DFT results

| Formula | Space group | System | Functional | Remark | Result | measured |
|---|---|---|---|---|---|---|
| GaInAs2 | #26 | - | r2SCAN | - | theoretical smallest direct gap 0.348 eV | Ga0.5In0.5As (alloy, F-43m): band gap = 0.72 eV (polycrystal, 300 K, direct, n = 5e16 to 2.5e18 cm-3, photoconductivity) |
| YNi2Zn | #51 | - | HSE06 | doubtful: it includes the strain energy of another functional's geometry | formation energy -0.40 eV per atom | - |
| In2AlP3 | #12 | (001) biaxial strain, ε = +1.5% | r2SCAN | - | lattice constant a 6.211 Å; lattice constant b 4.553 Å; lattice constant c 8.599 Å; density 4.817 g/cm³; mean distance to the nearest neighbour 2.517 Å; shortest distance from P to its first shell of neighbours 2.272 Å | - |
| Gd2S3-type Y2O3 | Pnma | at 2.5 GPa | HSE06 | - | theoretical band gap 4.29 eV | Y2O3 (cubic, Ia-3) at ambient pressure: band gap = 5.6 eV |
| C2H7N3O2 | #2 | under 1 GPa pressure | PBEsol+D3 | - | theoretical smallest direct gap 3.750 eV | - |
| Ge7Si2C | #160 | - | PET-OMat-S (machine-learned potential) | - | shear modulus (Hill average) 43.12 GPa; Young's modulus (Hill average) 107.4 GPa; elastic constant C11 121.1 GPa; elastic constant C12 49.09 GPa; elastic constant C13 31.32 GPa; elastic constant C33 168.4 GPa | - |
| BeHg2ZnTe4 | #160 | - | vdW-DF2 | - | bulk modulus 32 GPa | - |
| Co2AuSn4 | #166 | under 2.5 GPa pressure | HSE06 | - | density of states within about 0.2 eV of the Fermi level 0.337 states/eV per atom | - |
| NaYAg2Cl6 | #146 | under 6 GPa pressure | r2SCAN | - | electron effective mass 0.46 electron masses | - |
| C18H16N4O2 | P-1 | - | DD-RSH-CAM | - | theoretical band gap 3.66 eV | - |
| Zr2Nb2FeCo | #90 | - | PET-OMat-S (machine-learned potential) | - | elastic constant C44 29.82 GPa; Poisson's ratio (Hill average) 0.423; longitudinal speed of sound in a polycrystal 4.644 km/s; transverse speed of sound in a polycrystal 1.693 km/s; elastic Debye temperature 222.6 K | - |
| Ni5In3 | Cmmm | +1.6% biaxial strain in the (010) plane | HSEsol | - | theoretical band gap 0.00 eV | - |
| Ta6AlGaP | #174 | constrained to the Zr6AlGaP lattice | HSE06 | - | density of states within about 0.2 eV of the Fermi level 0.455 states/eV per atom | - |
| SrCaS2O8 | #148 | [0001] axis strained uniaxially by +1.6% | MVS | - | hole mass (harmonic mean over directions) 2.768 m_e | - |
| Hf2ZrSnS8 | P-1 | P-1 order | HSE06+D3(BJ) | - | theoretical band gap 1.44 eV | - |
| 2H-copper aluminum dioxide | #194 | shear strain of +4.5% between the [1-100] and [0001] directions | HSE06 | - | theoretical band gap 3.47 eV | - |
| PbS | Amm2 | +1.5% biaxial strain in the (001) plane | HSE06 | - | theoretical band gap 0.81 eV | unstrained PbS (cubic, Fm-3m): band gap = 0.41 eV (298 K) |
| Be2Ge2P3As | #5 | - | PET-MAD-S 1.6 (machine-learned potential) | - | formation energy -0.30 eV per atom | - |
| Mn4Co2SiGe | #115 | - | LDA | - | density of states within about 0.2 eV of the Fermi level 0.806 states/eV per atom; spin polarisation near the Fermi level 92.04 %; largest spin moment on one atom 2.505 μB | - |
| Cr2Ni2AgAu3 | #69 | - | rVV10 | - | magnetic moment 1.02 μB per atom | - |
| CdSnSSe | #186 | - | rev-vdW-DF2 | - | formation energy -0.34 eV per atom | - |
| L10 iron palladium | - | - | r2SCAN | without LO-TO splitting | highest zone-center phonon 248 cm⁻¹ | - |
| CdWN2 | #194 | constrained to the ZnWN2 lattice | LDA | - | hole mass (harmonic mean over directions) 0.804 m_e | - |
| MoCr2C | #63 | - | PET-OMat-S (machine-learned potential) | without LO-TO splitting | highest zone-center phonon 588 cm⁻¹ | - |
| Pd6CuAu | #10 | - | EAM (force field) | - | bulk modulus 182 GPa | - |
| BaFeCoP2 | C2 | - | LDA | doubtful: it includes the strain energy of another functional's geometry | energy relative to the I-4m2 order 4.458 meV/atom | - |
| Li4Co3IrTe8 | #166 | - | PBEsol | - | formation energy -0.27 eV per atom | - |
| CH3N3O2S | #2 | [001] axis strained uniaxially by +2% | LDA | - | theoretical band gap 4.24 eV | - |
| FeNi5 | #123 | (001) biaxial strain, ε = +2% | PET-OMat-S (machine-learned potential) | - | volume 11.1 Å³ per atom | - |
| NaNbWO6 | #113 | (001) biaxial strain, ε = +0.5% | HSE06 | - | strain normal to the (001) plane -0.441 % | - |
| GeS2 (germanium disulphide) | #227 | - | MS-PBEl | - | formation energy -0.13 eV per atom | GeS2 (P21/c): formation enthalpy = -125 kJ/mol (at 298 K, by fluorine bomb calorimetry) |
| Ag2HgSiS4 | Pmn21 | -3% biaxial strain in the (001) plane | r2SCAN | - | volume 21.7 Å³ per atom | - |